We ran GGA-PBE on chromium niobate (Pnc2, no. 30) and found that its E_form is -2.35 eV/atom.
We ran r2SCAN meta-GGA on FeVO3 (Pnma) and found that its maximum magnetic moment on an individual atom is 3.51 μB, its magnetization is 0.00 T and its energy of the lowest non-ferromagnetic order relative to the ferromagnetic state is -71 meV per magnetic atom. In experiments on FeVO3 (phase not stated), the saturation moment per atom is 0.03 μB (4.2 K, at 11 kG, weak net moment, vibrating coil magnetometer).
When Ag2AuSbTe3 (Cc, no. 9) is calculated with r2SCAN+rVV10, the bulk elastic modulus is 34 GPa.
We ran derived from the RPA on formation and cohesion (on PBEsol's orbitals) on NaLi5B2N4 (P-1, no. 2) and found that its RPA-calculated energy of formation per atom of nitrogen is -2.50 eV.
When LaCo2Ge2 (I4/mmm, no. 139) is calculated with r2SCAN meta-GGA, the E_form is -0.54 eV/atom.
When silicon (I4/mcm, no. 140) is calculated with r2SCAN meta-GGA, the net magnetization is 0.00 μB/atom.
We ran r2SCAN meta-GGA on Ca8Mg7Ni2 (I4/mmm, no. 139) and found that its E_form is -0.01 eV/atom.
When La2MgSiS6 (P2_1/c, no. 14) is calculated with GGA-PBE, the average volume per atom is 21.2 Å³ per atom.
When ZrNbRu2As2 (P-4m2, no. 115) is calculated with GGA-PBEsol, the net magnetization is 0.00 μB/atom.
We ran r2SCAN+U on MnCrGeO6 (P4_2nm, no. 102) and found that its net magnetization is 0.00 μB/atom.
We ran r2SCAN meta-GGA on Zr2Co2Pb (Cmmm, no. 65) and found that its E_form is -0.26 eV/atom.
We ran GGA-PBE on MgCr2Te4 (Fd-3m, no. 227) and found that its maximum magnetic moment on an individual atom is 3.03 μB, its magnetization is 0.35 T and its energy of the lowest non-ferromagnetic order relative to the ferromagnetic state is 22 meV per magnetic atom.
When Ga2(SO4)F4 (I222) is calculated with r2SCAN0, the net magnetization is 0.00 μB/atom.
We ran r2SCAN+rVV10 on Cu2ZnI4 (I-4, no. 82) and found that its E_form is -0.39 eV/atom.
We ran GGA-PBE on Li2NiN (P6/mmm, no. 191) and found that its net magnetization is 0.00 μB/atom.
We ran r2SCAN meta-GGA on Cs8Cu7Br16 (Immm) and found that its E_form is -1.23 eV/atom.
We ran r2SCANh on NiAs-type chromium antimonide and found that its calculated bandgap energy is 0.00 eV. In the lab, it shows a band gap of 0 eV (metallic, no gap).
We ran HSEsol on BaZnGe2Se6 (P3_1, no. 144) (non-spin-polarized) and found that its E_form is -0.85 eV/atom.
When LaRhTe (F-43m, no. 216) is calculated with r2SCAN meta-GGA, the E_form is -1.27 eV/atom.
We ran GGA-PBE on Ta7Ni6Os3B2 (Amm2, no. 38) and found that its average volume per atom is 13.5 Å³ per atom.
We ran GGA-PBE on Ba2Be2Al2O7 (R-3m, no. 166) and found that its average volume per atom is 16.3 Å³ per atom.
When NaMoSe2 (P-1, no. 2) (non-spin-polarized) is calculated with r2SCAN meta-GGA, the average volume per atom is 19.8 Å³ per atom.
When SC16 cuprous bromide is calculated with r2SCAN+D4, the crystal density is 5.98 g cm⁻³ and the decomposition energy (negative if stable) is 84 meV/atom. In experiments on CuBr (γ, F-43m), the density is 5.137 g/cm³ (289 K, pycnometry).
We ran a study of an altermagnet's splitting in HSE06 (with r2SCAN+U's k-mesh correction) on FeVO4 (I41md) and found that its average altermagnetic splitting ⟨ΔE⟩ from HSE06 is 0.120 eV.